First-principles data

At the HSE level, SrHfO₃ [#62] shows a theoretical minimum vertical gap between the valence and conduction bands of 5.86 eV and a theoretical E_g^SOC of 5.76 eV. Experimentally, SrHfO3 (Pnma) has a band gap of 6.1 eV (film, spectroscopic ellipsometry). According to r2SCAN+rVV10, In₃Se₄ [#166] has a shear modulus μ of 20 GPa and a Young's modulus E of 52 GPa. At the r2SCAN+rVV10 level, the (112̄0) facet of Cd₄ZnSe₅ [#160] shows an ionization energy of 5.96 eV. According to r²SCAN, Ca₅Pt₂ICl [#140] has a magnetic moment of 0.00 Bohr magnetons per atom. At the r²SCAN level, the (101̄0) facet of NiPt [#194] (remark: on (10−10), O next to Ni, H to Pt) shows an energy barrier for dissociating gaseous H₂O on the surface (r²SCAN) of 0.20 eV, an energy barrier for H₂O dissociation from the molecularly adsorbed state (r²SCAN) of 0.83 eV, a r²SCAN transition state energy for dissociative chemisorption of H₂O of 0.2 eV and a r2SCAN final-state (FS) energy of H₂O split into neighbouring adsorbates of -0.52 eV. At the the study of doping limits (r2SCAN, against HSE06's band edges) level, Li4MgN2 [C2/m] shows a p-type doping limit above the VBM of 1.19 eV, an upper limit of the Fermi level under n-type doping, measured down from the CBM of 0.24 eV and a lower of the n-type and p-type doping limits of 0.24 eV. At the r²SCAN level, RuSi₂ [#12] shows a compression modulus of 193 GPa. At the r²SCAN level, HgCdGa₃As₃Se₂ [#9] shows a magnetic moment of 0.00 Bohr magnetons per atom. At the r²SCAN level, the (110) facet of La₂W₃O₁₂ [#15] (remark: perhaps lowered by a distortion) shows a surface formation energy of 0.55 J m⁻². According to r2SCAN+rVV10, the (110) facet of Sr₂PtO₃ [#44] (remark: may be polar) has a surface formation energy of 1.23 J m⁻². According to r²SCAN, interstitial H in NiP₂ [#58] has a binding energy of a single interstitial H atom of -1.08 eV and a relaxation volume Ω_rel of an interstitial hydrogen atom of 5.9 Å3. At the r2SCAN+rVV10 level, AgZnInTe₃ [#8] shows a volume per atom of 31.6 Å³/atom.